Computed values

According to r2SCAN, a (111) surface slab of In (~8 Å thick, outermost In replaced by Ti) has a net magnetic moment μ of 0.64 μB per atom. At the PBE level, neutral V_O (site 2 of 2) in YLuO3 (space group R32) (simulation box of 30 atoms) shows an average displacement of first-nearest-neighbor atoms away from the defect site of 0.045 angstrom and a maximum host-atom displacement of 0.073 angstrom. According to PBE0@PBE, the (11-20) facet of ZnSiN2 (space group P3m1) (film thickness 4.6 Å) has a calculated band gap of 3.24 eV. According to RPBE+D3, In3AsSbP (space group Cmc2_1) (remark: doubtful: it includes the strain energy of another functional's geometry) has an enthalpy of mixing ΔH_mix from the Cmc21 end members In3AsSb2 and In3AsP2 of 26.27 meV per atom. According to PBE, InGaB6Sb8 (space group Amm2) has a formation energy from the elements of 0.40 eV per atom. At the PBE level, a nanosheet of BiSbSeTe2 shows a lattice parameter a of 4.281 angstrom, a lattice parameter b of 7.428 angstrom and a height difference Δz between the highest and lowest atoms of 7.231 angstrom. At the PW91 level, the (10-10) facet of KAgBr2 (space group P-3m1) (film thickness 14.7 Å) shows an ionization potential (IP) of 5.50 eV. According to PBE, a neutral H interstitial in Zr2NbMoN4 (space group Pmm2) (32-atom cell) has a D(E) averaged from about 0.4 eV below to about 0.4 eV above EF of 0.338 states/eV per atom. At the PBE0@PBE level, a neutral N vacancy in LiSiNO (space group Pca21) (32-atom cell) (remark: doubtful) shows a calculated max. energy gap near EF of 2.344 eV. At the HSE06@PBE level, zincblende SnC (space group F-43m) shows a calculated min. direct gap of 1.468 eV. At the optB88-vdW level, orthorhombic Sb2Se3 (space group Pnma) shows an average volume per atom of 29.3 Å³/atom. Measurements on it find a volume of 27.09 Å³/atom (diffraction). At the WC level, wurtzite SiC shows a calculated min. direct gap of 3.883 eV. Measurements on SiC (cubic, F-43m) find a smallest direct gap of 6.0 eV (300 K).